First-principles data

At the HSE06 level, Co2 F1 O3 [Cmce] shows a largest absolute integrated magnetization in any Co atomic sphere of 2.97 Bohr magnetons, a largest absolute integrated magnetization in any O atomic sphere of 0.15 Bohr magnetons and a largest absolute integrated magnetization in any F atomic sphere of 0.15 Bohr magnetons. According to r²SCAN, Ag1 Ge4 La2 Pd3 [P-4m2] has an absorptive part of the interband relative permittivity at 3 eV of 7.8 and an absorptive part of the interband relative permittivity at 5 eV of 7.3. At the r²SCAN level, TlMnIO6 [P312] shows an O quadrupolar coupling magnitude of 7.51 MHz and a highest ν$_{NQR}$(O) of 2.06 MHz. At the r²SCAN level, Ba1 O24 P6 Ti4 [R-3] shows an electron effective mass of 19.00 mₑ. According to r²SCAN, Al1 Ba1 Mg1 Sn2 [I-4m2] has a plasma frequency of 3.81 eV, a root mean square (RMS) electron velocity on the Fermi surface of 6.18 ×10⁵ m/s, a ρλ of 22.8 ×10⁻¹⁶ Ω m², a min. plasma freq. of 2.95 eV, a largest principal plasma frequency of 5.12 eV and a ρλ product along the best axis of 13.7 ×10⁻¹⁶ Ω m². According to r²SCAN, Ga1 Ge2 Sc5 [I4/mcm] has a real permittivity ε′ at 633 nm of -0.30 and an imaginary part of the relative permittivity at 633 nm of 13. At the HSE06 level, akermanite Ca$_{2}$MgSi$_{2}$O$_{7}$ shows a calculated smallest valence-to-conduction band separation at the same k-point of 6.77 eV and a calculated band gap including spin-orbit coupling of 6.28 eV. Measurements on it find an optical gap of 7.0 eV (roughly, between 10 K and room temperature, from the excitation spectra of Eu²⁺). According to r²SCAN, ordered Zr$_{0.75}$Ti$_{0.25}$Zn$_{2}$ [R3m] has a magnetic moment of 0.39 μ_B/atom. According to r²SCAN, N2 P1 S3 Y6 [C2/m] has a NN Y–N separation of 2.43 Å, a NN Y–P separation of 2.68 Å and a NN Y–S separation of 2.70 Å. At the r²SCAN level, Ir2 Nb1 Ti3 [Cmmm] shows a σ$_{abs}$/V for a small spherical nanoparticle in water at λ = 400–700 nm of 11 μm²/μm³ and a σ$_{abs}$/V for a small spherical nanoparticle in water at λ = 700–1350 nm of 2.6 μm²/μm³. At the r²SCAN level, Cu9 Mg2 Pr1 [P6$_{3}$/mmc] shows a formation energy per atom of -0.15 eV atom⁻¹. At the r²SCAN level, TlFe3Te3 [P21/m] shows a cell volume per atom of 24.3 Å^3/atom. Experimentally, TlFe3Te3 (P63/m) has a volume of 22.84 Å³/atom (diffraction). According to r²SCAN, Ba4 Pd3 Si1 [Pmm2] has a plasma frequency of 2.09 eV, a root mean square (RMS) electron velocity on the Fermi surface of 3.28 ×10⁵ m/s, a ρλ of 43.0 ×10⁻¹⁶ Ω m², a min. plasma freq. of 1.14 eV, a largest principal plasma frequency of 2.81 eV and a ρλ product along the best axis of 24.4 ×10⁻¹⁶ Ω m². At the r²SCAN level, Cr1 Ge1 V1 [Pnma] shows a local magnetic moment on V of -1.69 Bohr magnetons, a local magnetic moment on Cr of 2.75 Bohr magnetons and a local magnetic moment on Ge of -0.05 Bohr magnetons. According to r²SCAN, FrNd(SO4)2 [P-3] has a m* of holes parallel to the (001) plane of 7.8 mₑ and a m*$_{h}$,∥c of 14 mₑ. At the r2SCAN+rVV10 level, C3 F2 K2 O9 Pb3 [P6$_{3}$/mmc] shows a formation energy per atom of -1.86 eV atom⁻¹.